Calculated properties

Compound  Space group  Case  Functional  Remark  Result  measured
zinc monoxide (ZnO)  F-43m  +2% biaxial strain in the (111) plane, other dimensions held  PBEsol+D3(BJ)  without LO-TO splitting  ω_max(Γ) 394 cm⁻¹  unstrained ZnO (P63mc): highest zone-centre phonon = 551.7 cm⁻¹ (single crystal, 10 K, inelastic neutron scattering)
CoIrNi2Si4  Pm  -  PBE  -  D_calc 7.822 g/cm3; mean nearest-neighbour distance 2.315 Å; a 5.294 Å; lattice parameter b 3.238 Å; unit-cell parameter c 5.954 Å; β angle of the conventional unit cell 90.08 degrees  -
Au4BiIn  R3  -3% biaxial strain in the (0001) plane  PBEsol  -  a 5.394 Å; unit-cell parameter c 14.16 Å; D_calc 15.52 g/cm3; mean nearest-neighbour distance 2.840 Å; min. Au–1NN distance 2.776 Å; longest center-to-vertex distance in the Au coordination polyhedron 3.591 Å  -
GeO8SiSn2  Cmm2  -1.5% biaxial strain in the (010) plane  HSE03  -  calculated band gap 3.06 eV  -
lithium niobite (LiNbO2)  -  +0.5% biaxial strain in the (0001) plane  PBE  -  calculated band gap 1.60 eV  -
Ga2S2Te  I4_1md  +1.2% biaxial strain in the (001) plane  PBEsol  -  lowest zone-center optical phonon frequency (negative if imaginary) 45.04 cm⁻¹; ε_∞ (isotropic average) 6.729; isotropically averaged refractive index n(λ → ∞) 2.594; double refraction (n_e − n_o) -0.103  -
Na2TaSbO6  Fm-3m  at 12 GPa  PET-MAD-S 1.6+D3(BJ) (machine-learned potential)  without LO-TO splitting  ω_max(Γ) 1059 cm⁻¹  -
FeNi2Pt  Pmm2  -  PBE  -  density of states N(E) averaged over approximately E_F ± 0.2 eV 0.983 states/eV per atom; average v_F 2.662 10⁵ m/s; spin polarization ratio near the Fermi energy -62.09 %; maximum local spin moment 2.971 μB  -
WMoS2Se2  P3m1  -  GFN1-xTB (tight binding)  without LO-TO splitting  ω_max(Γ) 415 cm⁻¹  -
AlHf2O8V  I-4  +3.6% biaxial strain in the (001) plane, other dimensions held  PBE  -  E_strain 42.31 meV atom⁻¹; half-trace of the in-plane stress tensor (compression negative) 16.61 GPa  -
GeSc2Se2Te2  I-4m2  +0.8% biaxial strain in the (001) plane  r²SCAN  -  mean atomic volume 27.0 Å3/atom  -
CdSnSi2O6  C2/c  +2.4% biaxial strain in the (001) plane, other dimensions held  r²SCAN  -  average electron effective mass 1.64 m_e  -
CN3Ta2W2  Imm2  +1.2% uniaxial strain along [100]  PBEsol  -  density of states N(E) averaged over approximately E_F ± 0.2 eV 0.254 states/eV per atom; E_strain 2.702 meV atom⁻¹; σ_uniaxial (tensile > 0) 7.149 GPa  -
AlGaO6Y2  R3  -  PBEsol  -  mean atomic volume 10.6 Å3/atom  -
SnGe3  P-3m1  +0.8% biaxial strain in the (0001) plane  PBEsol  -  lowest zone-center optical phonon frequency (negative if imaginary) 36.11 cm⁻¹  -
NaLi3H4  Pmmm  -0.75% biaxial strain in the (100) plane  HSE06@PBE  -  calculated smallest direct gap 4.550 eV  -
diniobium pentoxide (Nb2O5)  Pmm2  -  LDA  -  hole effective mass m_h* harmonically averaged over directions 1.902 m_e  -
Ag2Cu2FP  P4mm  -  LDA  -  D_calc 7.607 g/cm3; mean nearest-neighbour distance 2.232 Å; a 4.126 Å; unit-cell parameter c 5.038 Å; average distance from the F site to the atoms in its nearest-neighbour shell 2.174 Å  -
Cs4BiNbBr12  R-3m  -  PBEsol  doubtful  average electron effective mass 3.64 m_e  -
CdAl2O4  Pnma  -  HSE06  -  calculated smallest direct gap 4.033 eV  -
vacancy-ordered double perovskite Cs2GeCl6  Fm-3m  on the lattice of Cs2SnCl6  r²SCAN  -  average electron effective mass 0.73 m_e  -
HfN6TiZr4  Pm  -  r²SCAN  -  density of states N(E) averaged over approximately E_F ± 0.4 eV 0.335 states/eV per atom  -
tantalum(IV) selenide (TaSe2)  R-3m  -  LDA  doubtful: it includes the strain energy of another functional's geometry  E − E_2H 21.68 meV atom⁻¹  -
Al2As3Ga  I-4m2  +2% uniaxial strain along [001]  PBEsol  -  lowest zone-center optical phonon frequency (negative if imaginary) 77.69 cm⁻¹  -